First-principles data

Calculations on trigonal Ta6CN2 [P312, #149] with SevenNet-0 (machine-learned potential) (remark: without LO-TO splitting) yield a highest phonon wavenumber at q = 0 (without LO–TO splitting) of 549 1/cm.
With MACE-MPA-0 (machine-learned potential), we obtain for rhombohedral Ti5RuAlC3 [R3m, #160] (remark: without LO-TO splitting) a highest phonon wavenumber at q = 0 (without LO–TO splitting) of 659 1/cm.
Calculations on rhombohedral Bi2Te2Se [R-3m, #166] with SevenNet-0+D3(BJ) (machine-learned potential) (remark: without LO-TO splitting) yield a highest phonon wavenumber at q = 0 (without LO–TO splitting) of 146 1/cm. As measured, it has a highest zone-centre phonon of 154.6 cm⁻¹ (ordered tetradymite, quintuple layers Te-Bi-Se-Bi-Te, single crystal, 10 K, Raman scattering).
With PET-OMat-S (machine-learned potential), we obtain for rhombohedral In2CoNiBi2 [R3m, #160] (remark: without LO-TO splitting) a highest phonon wavenumber at q = 0 (without LO–TO splitting) of 158 1/cm.
Calculations on B2 nickel monoaluminide [Pm-3m, #221] (keeping the NiGa lattice) with PBE+rVV10L (remark: doubtful: differences from other cells or methods may come from unequal k-meshes, smearings or other settings; without LO-TO splitting) yield a highest phonon wavenumber at q = 0 (without LO–TO splitting) of 282 1/cm.
With SevenNet-0 (machine-learned potential), we obtain for PAsO4 [Cmcm] (remark: without LO-TO splitting) a highest phonon wavenumber at q = 0 (without LO–TO splitting) of 1035 1/cm.
With PBE+D3(BJ), we obtain for 2H-tin(IV) sulfide (sheared by +0.75% between the [11-20] and [0001] axes) (remark: without LO-TO splitting) a highest phonon wavenumber at q = 0 (without LO–TO splitting) of 333 1/cm. As measured, unstrained SnS2 (P-3m1) has a highest zone-centre phonon of 339 cm⁻¹ (single crystal, room-temperature far-infrared reflectivity).
With PBE+D3(BJ), we obtain for trigonal SnPt2S6 [P-3m1, #164] (remark: without LO-TO splitting) a highest phonon wavenumber at q = 0 (without LO–TO splitting) of 352 1/cm.
Calculations on rutile-type iridium dioxide (uniaxial strain ε = -3% along [110]) with PET-OMat-S (machine-learned potential) (remark: without LO-TO splitting) yield a highest phonon wavenumber at q = 0 (without LO–TO splitting) of 789 1/cm. When unstrained IrO2 (rutile, P42/mnm) is measured, the highest zone-centre phonon is 752 cm⁻¹ (Raman scattering).
With PET-OMAD-S+D3(BJ) (machine-learned potential), we obtain for rhombohedral zinc germanium dinitride (ZnGeN2) [R3m, #160] (external pressure of 12 GPa) (remark: without LO-TO splitting) a highest phonon wavenumber at q = 0 (without LO–TO splitting) of 831 1/cm. As measured, ZnGeN2 (Pna21) at ambient pressure has a highest zone-centre phonon of 785.9 cm⁻¹ (single crystal, polarized micro-Raman).
With MACE-MPA-0+D3(BJ) (machine-learned potential), we obtain for trigonal InGa5As6 [P3m1, #156] (uniaxial strain ε = -3% along [0001]) (remark: without LO-TO splitting) a highest phonon wavenumber at q = 0 (without LO–TO splitting) of 268 1/cm.
With PET-OMat-S (machine-learned potential), we obtain for cubic YSn3 [Fm-3m, #225] (external pressure of 1 GPa) (remark: without LO-TO splitting) a highest phonon wavenumber at q = 0 (without LO–TO splitting) of 107 1/cm.